DFT-PBEsol predicts that Fe3Al (space group Fm-3m) has a N(E) within ~0.4 eV of EF of 1.049 states/eV per atom, a spin polarization near EF of -18.11 % and a largest single-site spin moment (m_max) of 2.346 Bohr magnetons. Measurements on it find an ordered moment of 1.5 μB (for Fe). DFT-r2SCAN predicts that molybdenum replacing tungsten (next to 8 Nb) in orthorhombic TaNb3W4 (space group Pmmm, No. 47) (Mo doping level: 12.5%) has a N(E) within ~0.4 eV of EF of 0.693 states/eV per atom. DFT-PBEsol gives cubic MnRh2In (space group Fm-3m, No. 225) (remark: not the ground state) a N(E) within ~0.4 eV of EF of 0.702 states/eV per atom, a spin polarization near EF of 63.03 % and a largest single-site spin moment (m_max) of 3.634 Bohr magnetons. DFT-PBEsol predicts that neutral platinum on the gallium site (site 2 of 3) in tetragonal Ca2PtZn3Ga4 (space group P-4m2, No. 115) (30-atom supercell) has a N(E) within ~0.4 eV of EF of 0.440 states/eV per atom. HISS predicts that a neutral H interstitial in LaPt4Ge12 (space group Im-3) (34-atom cell) has a N(E) within ~0.4 eV of EF of 0.368 states/eV per atom. DFT-PBEsol gives aluminum replacing boron in hexagonal CaPdNi3B (space group P6/mmm, No. 191) (1 out of 6) a N(E) within ~0.4 eV of EF of 0.577 states/eV per atom. DFT-PBEsol gives gallium replacing iron in tetragonal FeIrO4 (space group I4_1md, No. 109) (1 out of 4) a N(E) within ~0.4 eV of EF of 0.496 states/eV per atom, a spin polarization near EF of -10.02 %, a net spin magnetisation per cell of 1.265 Bohr magnetons and a largest single-site spin moment (m_max) of 1.241 Bohr magnetons. BEEF-vdW predicts that tin replacing gallium in tetragonal HfGaAl (space group P4/nmm, No. 129) (1 out of 8) has a N(E) within ~0.4 eV of EF of 0.432 states/eV per atom. DFT-PBEsol predicts that selenium replacing carbon in Ti2GaC MAX phase (space group P6_3/mmc, No. 194) (1 out of 8) has a N(E) within ~0.4 eV of EF of 0.425 states/eV per atom. LAK gives sodium replacing ruthenium in tetragonal RuO2 (space group P4_2/mnm, No. 136) (1 out of 8) a N(E) within ~0.4 eV of EF of 0.528 states/eV per atom. DFT-HSE06 gives neutral iron on the germanium site (site 2 of 3) in hexagonal MgFe6Ge6 (space group P6/mmm, No. 191) (39-atom supercell) a N(E) within ~0.4 eV of EF of 0.329 states/eV per atom, a spin polarization near EF of -27.84 %, a net spin magnetisation per cell of 50.48 Bohr magnetons and a largest single-site spin moment (m_max) of 3.356 Bohr magnetons. BEEF-vdW predicts that tin replacing aluminum (5-fold site) in tetragonal Ca2Pt4Al3Si (space group P-4m2, No. 115) (1 out of 12) has a N(E) within ~0.4 eV of EF of 0.488 states/eV per atom. MVS predicts that rhombohedral MgNi2AsO6 (space group R3, No. 146) has a N(E) within ~0.4 eV of EF of 0.231 states/eV per atom, a spin polarization near EF of 96.93 % and a largest single-site spin moment (m_max) of 1.447 Bohr magnetons. optB88-vdW predicts that hafnium replacing niobium in trigonal Ti3NbAl2C2 (space group P3m1, No. 156) (1 out of 4) has a N(E) within ~0.4 eV of EF of 0.412 states/eV per atom. r2SCAN-L predicts that monoclinic Y4NiPd15P8 (space group C2, No. 5) has a N(E) within ~0.4 eV of EF of 0.405 states/eV per atom. DFT-r2SCAN gives Cd substituting for Zn (site 5 of 7) in MgHfZn11 (space group P-1) (1 in 22) a N(E) within ~0.4 eV of EF of 0.221 states/eV per atom. r2SCAN+D3(BJ)+SOC predicts that the neutral sulfur vacancy (site 6 of 10) in monoclinic NbW4S10 (space group Cm, No. 8) (30-atom supercell) has a N(E) within ~0.4 eV of EF of 0.241 states/eV per atom. OFR2 gives Zr2Fe2Cu (space group C2/c) a N(E) within ~0.4 eV of EF of 1.098 states/eV per atom. r2SCAN+SOC gives a neutral Au vacancy (4-fold site) in Ca2Au3InAl4 (space group P-4m2) (30-atom cell) a N(E) within ~0.4 eV of EF of 0.408 states/eV per atom. DFT (LDA) predicts that aluminum replacing indium in tetragonal Ca2Zn2In (space group P4/mbm, No. 127) (1 out of 6) has a N(E) within ~0.4 eV of EF of 0.607 states/eV per atom. DFT-r2SCAN gives Ba2AuAg3Sn4 (space group C222) a N(E) within ~0.4 eV of EF of 0.446 states/eV per atom. DFT (LDA) predicts that neutral silicon on the tellurium site in tetragonal TaSiTe (space group P4/nmm, No. 129) (24-atom supercell) has a N(E) within ~0.4 eV of EF of 0.448 states/eV per atom. BLYP predicts that orthorhombic Ti5VGa6 (space group Immm, No. 71) has a N(E) within ~0.4 eV of EF of 0.683 states/eV per atom. TPSS gives hexagonal Ta2WMoP4 (space group P-6m2, No. 187) a N(E) within ~0.4 eV of EF of 0.420 states/eV per atom. BEEF-vdW predicts that neutral tantalum on the molybdenum site in hexagonal TiMo2TaS8 (space group P-6m2, No. 187) (36-atom supercell) has a N(E) within ~0.4 eV of EF of 0.419 states/eV per atom. DFT-PBEsol predicts that a neutral Mo-on-W antisite in WMo2Ru3 (space group P-6m2) (54-atom cell) has a N(E) within ~0.4 eV of EF of 0.909 states/eV per atom. HISS gives bromine replacing tellurium (site 2 of 7) in trigonal HfPd3Te7Se (space group P3m1, No. 156) (1 out of 21) a N(E) within ~0.4 eV of EF of 0.293 states/eV per atom. DFT-PBEsol predicts that rhombohedral SmCsSe2 (space group R-3m, No. 166) has a N(E) within ~0.4 eV of EF of 1.886 states/eV per atom, a spin polarization near EF of 97.93 % and a largest single-site spin moment (m_max) of 5.210 Bohr magnetons. OFR2 predicts that indium replacing aluminum (site 6 of 6) in trigonal PtNiCu2Al6 (space group P3m1, No. 156) (1 out of 24) has a N(E) within ~0.4 eV of EF of 0.199 states/eV per atom. DFT-PBEsol gives B substituting for C (site 4 of 5) in NbWSi3C5 (space group P3m1) (1 in 20) a N(E) within ~0.4 eV of EF of 0.294 states/eV per atom. BEEF-vdW gives a neutral iridium self-interstitial in tetragonal Ca2IrPd3Ga4 (space group P-4m2, No. 115) (30-atom supercell) a N(E) within ~0.4 eV of EF of 0.409 states/eV per atom. DFT-HSE06 predicts that the neutral yttrium vacancy in monoclinic La3Y2ScTe6 (space group C2/m, No. 12) (36-atom supercell) has a N(E) within ~0.4 eV of EF of 0.502 states/eV per atom.